Computed values

| Formula | Symmetry | System | Functional | Remark | Result | measured |
|---|---|---|---|---|---|---|
| K2HgSnTe4 | I-42m | gap: HSE06, wavelength: 589, thickness: 500 | r2SCAN with independent particles and HSE06's gap | - | spread of the absorption onset energy E_onset between polarisations 0.41 eV; linear absorption coefficient at a wavelength of 589 nm 8.83 per μm; maximum theoretical power conversion efficiency (PCE) of a solar absorber layer 500 nm thick 18.5 %; ion-clamped dielectric constant within the independent-particle approximation (IPA) 7.89 | - |
| rock-salt magnesium selenide | - | - | r2SCAN meta-GGA | - | density 4.18 g cm⁻³; formation energy ΔE_cp relative to the most competing phases 11 meV per atom; cohesive energy per atom 3.58 eV per atom | density 4.21 g/cm³ (rock salt); MgSe (phase not stated): cohesive energy 662 kJ/mol (heats of formation) |
| orthorhombic MgHf3N | Cmcm, no. 63 | - | r2SCAN meta-GGA | - | bulk modulus B_0 123 GPa | - |
| Li2CdGeO4 | Pmn21 | - | r2SCANh | - | total magnetic moment per atom 0.00 μ_B/atom | - |
| tetragonal Ta2W | I4/mmm, no. 139 | - | the bands' velocities (r2SCAN, with PBEsol's spin-orbit correction) | - | plasma frequency (r2SCAN, with any SOC correction) 6.80 eV | - |
| orthorhombic Hg3In4S | Cmmm, no. 65 | (100) surface | r2SCAN+rVV10 | - | work function 3.98 eV | - |
| monoclinic K2ThS3 | C2/m, no. 12 | - | Boltzmann equation in r2SCAN+rVV10 | - | ratio of coherence conductivity κ_c to total lattice thermal conductivity κ_L at 300 K (BTE with the r2SCAN functional) 7.00 %; lattice thermal conductivity anisotropy ratio κ_max/κ_min at 300 K (BTE, r2SCAN) 1.75; 300 K lattice thermal conductivity (LTC) in the lowest-κ direction from r2SCAN Boltzmann transport calculations 1.52 W m⁻¹ K⁻¹; mean ratio of phonon line width to phonon frequency at 300 K (DFT-BTE, r2SCAN) 2.00 %; lattice thermal conductivity (κ_xx + κ_yy + κ_zz)/3 at 300 K (r2SCAN, BTE) 2.11 W m⁻¹ K⁻¹ | - |
| hexagonal Fe2Co3Ga | P-62m, no. 189 | double counting: fixed, bands: r2scan, kelvin: 600, wavelength: 5000 | r2SCAN+DMFT at 600 K with a fixed double counting, paramagnetic, from the conductivity under 0.5 eV | - | effective plasma frequency ω_p from the DMFT optical spectral weight below 0.5 eV 4.92 eV | - |
| CsSb2S4 | P-1 | - | r2SCAN+rVV10 | - | theoretical Kane parameter E_p for the transition across the lowest direct bandgap 0.13 eV | - |
| LiNi4O5 | I4/m | - | r2SCAN meta-GGA | - | maximum atomic magnetic moment μ_max 1.49 μ_B; volume magnetization μ_0M 0.00 T; magnitude of the spin polarization at the Fermi level 0.00 %; FM stabilisation energy against the most favourable competing order -42 meV per magnetic atom | - |
| orthorhombic Dy3Co2Ga9 | Immm, no. 71 | - | r2SCAN meta-GGA | 4f moments left out | maximum atomic magnetic moment μ_max 1.17 μ_B; volume magnetization μ_0M 0.00 T; magnitude of the spin polarization at the Fermi level 0.00 %; FM stabilisation energy against the most favourable competing order -38 meV per magnetic atom | - |
| tetragonal Ta5Ga3 | I4/mcm, no. 140 | - | r2SCAN, harmonic | - | r2SCAN-calculated lowest optical vibrational frequency at Γ (minus sign for imaginary modes) 80 1/cm; frequency of the top phonon branch at Γ at the r2SCAN level, ignoring LO-TO splitting 281 1/cm; r2SCAN frequency of the softest cell-doubling mode (imaginary shown as negative) 63 1/cm; wavenumber of the largest imaginary mode at the r²SCAN level (written as negative, 0 if absent) 0 1/cm; ω_max (r2SCAN) 284 1/cm; mode-averaged phonon frequency ω_avg from the r2SCAN meta-GGA 163 1/cm | - |
| monoclinic Ca2Ge3O8 | C2/m, no. 12 | - | r2SCAN meta-GGA | - | bulk modulus B_0 148 GPa | - |
| tetragonal niobium arsenide | I41md, no. 109 | - | r2SCAN+rVV10 | - | volume per atom 17.4 A^3/atom | volume 17.39 Å³/atom (diffraction) |
| rhombohedral CaTaN2 | R-3m, no. 166 | - | DFT (PBEsol) | - | ΔH_f -1.39 eV per atom | formation enthalpy -643.7 kJ/mol (powder, high-temperature oxide melt drop solution calorimetry) |
| hexagonal Zr10Al3Sb3 | P-62m, no. 189 | (10-12) surface | r2SCAN meta-GGA | - | work function 3.93 eV | - |